Calculated properties

Q: What does HSE06@PBE give for a (11-20)-oriented surface of rhombohedral germanium monoselenide (R3m) (film 15.7 angstroms in thickness)?
A: The calculated energy band gap is 0.95 eV.
Measurements on bulk GeSe (orthorhombic, Pnma) find a band gap of 1.16 eV.

Q: What does GGA-PBE give for ZnCu4 (I4/m)?
A: The calculated energy band gap is 0.00 eV.

Task: estimate the LDA result for a thin (11-20)-oriented layer of AuPd (~8 Å thick).
Answer: calculated energy band gap 0.00 eV

Q: What does HSE06@PBE give for an isolated sheet of PtZr2Se2S4?
A: The calculated energy band gap is 1.97 eV.

Q: What does GGA-PBEsol give for a (100)-oriented surface of Ga3SbS4 (I4/mmm) (film 13.5 angstroms in thickness)?
A: The calculated energy band gap is 0.00 eV.

Task: estimate the GGA-PBEsol result for silicon carbide (Pmma).
Answer: calculated energy band gap 0.00 eV
When SiC (4H, P63mc) is measured, the band gap is 3.27 eV (298 K).

Q: What does vdW-DF-cx give for Sn2W (P6222) (remark: doubtful: so small a gap may close between the k-points)?
A: The calculated energy band gap is 0.06 eV.

Q: What does GGA-PBEsol give for a (110)-oriented surface of zinc-blende magnesium selenide (film 4.2 angstroms in thickness)?
A: The calculated energy band gap is 3.10 eV.
As measured, bulk MgSe (zincblende, F-43m) has a band gap of 4.0 eV.

Task: estimate the GGA-PBE result for a (110)-oriented surface of tungsten (Im-3m) (film 6.7 angstroms in thickness).
Answer: calculated energy band gap 0.00 eV
In experiments on bulk W (Im-3m), the band gap is 0 eV (a metal, no gap).

Q: What does PW91 give for the (110) surface of KF (Fm-3m) (5.6 Å film)?
A: The calculated energy band gap is 4.36 eV.
Measurements on bulk KF (Fm-3m) find a band gap of 10.9 eV.

Task: estimate the HSE06@PBE result for a (100)-oriented surface of rutile germanium oxide (film 8.9 angstroms in thickness).
Answer: calculated energy band gap 3.87 eV
In experiments on bulk GeO2 (rutile, P42/mnm), the band gap is 4.6 eV (single crystal, spectroscopic ellipsometry).

Q: What does GGA-PBEsol give for BiFe2V2Sb (P-4m2)?
A: The calculated energy band gap is 0.26 eV.

Q: What does HSE06@PBE give for a sheet of Ga2SeS (R3m) (3 layers)?
A: The calculated energy band gap is 2.10 eV.

Task: estimate the HSE result for the (11-20) surface of NaInSe2 (R-3m) (7.9 Å film).
Answer: calculated energy band gap 2.77 eV

Q: What does GGA-PBE give for a (001)-oriented surface of NaCl-type tin(II) selenide (film 6.0 angstroms in thickness)?
A: The calculated energy band gap is 0.74 eV.
As measured, bulk SnSe (Pnma) has a band gap of 0.9 eV (indirect).

Task: estimate the GGA-PBE result for a (11-20)-oriented surface of PbBaS2 (R-3m) (film 8.7 angstroms in thickness).
Answer: calculated energy band gap 1.97 eV